DFT results

* scandium iron phosphide (ScFeP) (space group P-62m, #189): DFT-r2SCAN net magnetic moment μ 0.16 Bohr magnetons per atom
* LiHfRh4Ga2 (space group P4/mmm), (112) surface: DFT-r2SCAN WF 4.30 eV
* Li7TaO6 (space group P-1): r²SCAN+rVV10 mass per unit volume 4.35 g/cm^3, energy relative to the most stable decomposition products 12 meV/atom, cohesive energy per atom 5.04 eV/atom
* indium aluminum nitride (InAlN<sub>2</sub>) (space group Pna2<sub>1</sub>, #33), Zr<sub>Al</sub>: a hydrogen-like model (on r²SCAN+rVV10's band mass) (remark: a hydrogen-like estimate) Zr donor ionization energy 0.03 eV, deepest defect energy level (above the VBM or below the CBM, whichever is closer) 0.03 eV
* KCu<sub>2</sub>PS<sub>4</sub> (0 0 1) (space group Pbcm, #57): DFT-r2SCAN E<sub>surf</sub> 0.21 J/m²
* Zr<sub>3</sub>Ti<sub>3</sub>BBi<sub>2</sub> (space group P-62m, #189): DFT-r2SCAN enthalpy of formation -0.48 eV/atom
* PbSiTeO<sub>6</sub> (space group P312, #149): DFT-r2SCAN volume 13.1 Å^3/atom
* ErSiBO<sub>5</sub> (space group P2<sub>1</sub>/c, #14): DFT-r2SCAN mass per unit volume 5.77 g/cm^3, energy relative to the most stable decomposition products 9 meV/atom
* NaSn2Sb2 (space group C2/m): r²SCAN+rVV10 mass per unit volume 5.53 g/cm^3, cohesive energy per atom 2.93 eV/atom, electronic DOS g(E<sub>F</sub>) 0.409 per eV per atom
* intermetallic TaPt<sub>9</sub>Ga<sub>2</sub> (space group P-3m1, #164): DFT-r2SCAN shear modulus 89 GPa, Young's modulus of elasticity 240 GPa
* SrHf4N6 (space group Cmcm): r²SCAN+rVV10 incompressibility 200 GPa
* strontium tantalum carbide (SrTa<sub>26</sub>C<sub>27</sub>) (space group P-3m1, #164): DFT-r2SCAN net magnetic moment μ 0.00 Bohr magnetons per atom
* Pd3As4P2 (space group Pca21): DFT-r2SCAN volume 18.0 Å^3/atom
* scandium platinum germanide (ScPtGe) (space group Pnma, #62): DFT-r2SCAN enthalpy of formation -1.15 eV/atom
* LiEuAs (space group Pnma): DFT-r2SCAN mass per unit volume 5.91 g/cm^3, energy relative to the most stable decomposition products -49 meV/atom, cohesive energy per atom 3.42 eV/atom, electronic DOS g(E<sub>F</sub>) 0.13 per eV per atom
* Sr6SnO8 (space group Fm-3m): DFT-r2SCAN volume 17.4 Å^3/atom
* AlTiO3 (space group R-3), (11-23) surface: DFT-r2SCAN E<sub>surf</sub> 1.66 J/m²
* Ba<sub>3</sub>AlHO<sub>4</sub> (space group I4/mcm, #140), atoms: as cut: G₀W₀@r²SCAN one-shot GW band gap 5.88 eV
* RbBa<sub>2</sub>Sr<sub>2</sub>Ca<sub>2</sub>H<sub>5</sub>S<sub>4</sub> (space group Ccce, #68): an estimate of Ce³⁺'s light (r²SCAN+U ΔSCF and a learned potential's force constants, scaled to measurement) estimated photon energy of 5d → 4f emission from trivalent cerium 1.69 eV
* GaSi4C4N (space group C2): DFT-r2SCAN volume 10.5 Å^3/atom
* intermetallic ScAu<sub>2</sub>Al (space group Fm-3m, #225): revTPSS mass per unit volume 11.17 g/cm^3, electronic DOS g(E<sub>F</sub>) 0.46 per eV per atom
* Li<sub>4</sub>Sr<sub>2</sub>CaSi<sub>2</sub>N<sub>6</sub> (space group Cm, #8): DFT-r2SCAN volume 12.5 Å^3/atom
* Ag2TeO3 (space group P21/c): DFT-r2SCAN volume 15.3 Å^3/atom; vs experiment: volume = 15.13 Å³/atom (diffraction)
* intermetallic Ca<sub>2</sub>NiPd<sub>2</sub> (space group Immm, #71): DFT-r2SCAN net magnetic moment μ 0.00 Bohr magnetons per atom
* Li3AlHfO5 (space group Cm): DFT-r2SCAN shear modulus 91 GPa, Young's modulus of elasticity 222 GPa
* Ba3TaF11 (space group Cmcm): r²SCAN+rVV10 enthalpy of formation -4.03 eV/atom
* Pd(SeO<sub>3</sub>)<sub>2</sub> (space group P2<sub>1</sub>/c, #14): r²SCAN+rVV10 incompressibility 43 GPa
* potassium lanthanum nickel silicide (KLaNi<sub>4</sub>Si<sub>4</sub>) (space group P4/mmm, #123): DFT-r2SCAN enthalpy of formation -0.45 eV/atom
* NdThTaSiO<sub>8</sub> (space group C2, #5): r²SCAN, of the electrons alone, at long wavelengths birefringence δ 0.050, index of refraction (n) 2.033
* actinium beryllium oxide (Ac<sub>4</sub>Be<sub>3</sub>O<sub>9</sub>) (space group Amm2, #38): DFT-r2SCAN self-trapping energy of the hole polaron 0.87 eV, depth of the hole polaron level 2.27 eV, O-centered hole polaron level depth 2.27 eV
* NaNi2Pt4Au3 (space group R-3m): DFT-r2SCAN enthalpy of formation -0.13 eV/atom
* cesium scandium telluride (CsSc<sub>3</sub>Te<sub>4</sub>) (space group P-3m1, #164), (0001) surface plane: r²SCAN+rVV10 E<sub>surf</sub> 0.44 J/m²